Calculated properties

Q: What does PET-MAD-S 1.6 (machine-learned potential) give for PdLi2Sb (F-43m)?
A: The lowest optical phonon frequency at Γ (imaginary shown as negative) is 130.7 cm-1.

Q: What does PBE+D3(BJ) give for γ-InSe (R3m) (+1% uniaxial strain along [0001])?
A: The lowest optical phonon frequency at Γ (imaginary shown as negative) is 38.14 cm-1.

Q: What does PET-MAD-S 1.6 (machine-learned potential) give for ZrHfO4 (P-4m2) (+2% biaxial strain in the (001) plane)?
A: The lowest optical phonon frequency at Γ (imaginary shown as negative) is -39.78 cm-1.

Task: estimate the r2SCAN+D4 result for calcium bromide (CaBr2) (Pnnm) (at the lattice parameters of CaCl2).
Answer: lowest optical phonon frequency at Γ (imaginary shown as negative) 26.31 cm-1, relative permittivity εr (electronic contribution, averaged over directions) 3.374 and n∞ (orientational average) 1.837

Task: estimate the SevenNet-0 (machine-learned potential) result for Co8Nb2WTi (P3m1).
Answer: lowest optical phonon frequency at Γ (imaginary shown as negative) 58.87 cm-1

Q: What does PET-OMat-S (machine-learned potential) give for Al4YLa3O12 (Im-3m)?
A: The lowest optical phonon frequency at Γ (imaginary shown as negative) is -135.2 cm-1.

Task: estimate the DFT (PBEsol) result for spinel germanium nitride.
Answer: lowest optical phonon frequency at Γ (imaginary shown as negative) 149.0 cm-1 and relative permittivity εr (electronic contribution, averaged over directions) 6.935

Q: What does DFT (PBEsol) give for AlInZn2O5 (P63/mmc) (+2% (0001) biaxial strain)?
A: The lowest optical phonon frequency at Γ (imaginary shown as negative) is 39.97 cm-1, the relative permittivity εr (electronic contribution, averaged over directions) is 4.302, the n∞ (orientational average) is 2.074 and the birefringence (ne − no) is -0.048.

Q: What does PBE+D3(BJ) give for W4S7Se (P3m1) (+0.8% (0001) biaxial strain)?
A: The lowest optical phonon frequency at Γ (imaginary shown as negative) is 19.29 cm-1.

Q: What does PBE+D3(BJ) give for GaAlN2 (P4/mmm) (+1% [110] uniaxial strain)?
A: The lowest optical phonon frequency at Γ (imaginary shown as negative) is 212.7 cm-1 and the relative permittivity εr (electronic contribution, averaged over directions) is 6.529.
Measurements on Al0.5Ga0.5N (alloy, P63mc) find an electronic permittivity of 4.4 (film, in the basal plane, infrared ellipsometry).

Task: estimate the MACE-MPA-0 (machine-learned potential) result for Cr3FeO6 (R3).
Answer: lowest optical phonon frequency at Γ (imaginary shown as negative) 137.9 cm-1

Q: What does vdW-DF give for Al2GaP2N (Imm2)?
A: The lowest optical phonon frequency at Γ (imaginary shown as negative) is 108.1 cm-1.

Q: What does GFN1-xTB (tight binding) give for V4CN3 (Pmmm)?
A: The lowest optical phonon frequency at Γ (imaginary shown as negative) is 75.31 cm-1.

Q: What does rigid-ion Morse (force field) give for cubic perovskite barium zirconate (-1.2% (110) biaxial strain)?
A: The lowest optical phonon frequency at Γ (imaginary shown as negative) is 133.2 cm-1.

Q: What does DFT (PBEsol) give for W2MoTa (F-43m) (at the lattice parameters of TaNbW2)?
A: The lowest optical phonon frequency at Γ (imaginary shown as negative) is 163.3 cm-1.

Task: estimate the EAM (force field) result for Cu7Mo6 (R-3m).
Answer: lowest optical phonon frequency at Γ (imaginary shown as negative) 73.16 cm-1

Q: What does PET-OMAD-S+D3(BJ) (machine-learned potential) give for Sn3GeSi2N8 (Pm)?
A: The lowest optical phonon frequency at Γ (imaginary shown as negative) is -65.47 cm-1.

Task: estimate the PET-OMat-S (machine-learned potential) result for galena (PbS) (Fm-3m) (-0.75% uniaxial strain along [001]).
Answer: lowest optical phonon frequency at Γ (imaginary shown as negative) 40.57 cm-1

Task: estimate the MACE-MPA-0 (machine-learned potential) result for yttrium niobate (YNbO4) (Cmmm) (at 3 GPa).
Answer: lowest optical phonon frequency at Γ (imaginary shown as negative) -191.6 cm-1

Task: estimate the Stillinger-Weber (force field) result for HgCdSSe (R3m) (at 2 GPa).
Answer: lowest optical phonon frequency at Γ (imaginary shown as negative) 68.47 cm-1

Task: estimate the PET-OMat-S (machine-learned potential) result for SnY2ZnS6 (P-6m2).
Answer: lowest optical phonon frequency at Γ (imaginary shown as negative) -100.3 cm-1

Task: estimate the r2SCAN+D3(BJ) result for tetragonal barium titanate (P4mm) (+0.8% (100) biaxial strain).
Answer: lowest optical phonon frequency at Γ (imaginary shown as negative) -165.8 cm-1

Q: What does DFT (PBE) give for barium antimonate (BaSb2O6) (P-31m) (+2.4% (0001) biaxial strain)?
A: The lowest optical phonon frequency at Γ (imaginary shown as negative) is 83.24 cm-1.

Task: estimate the EAM (force field) result for Ni8CoFe3 (Pmmm).
Answer: lowest optical phonon frequency at Γ (imaginary shown as negative) 107.7 cm-1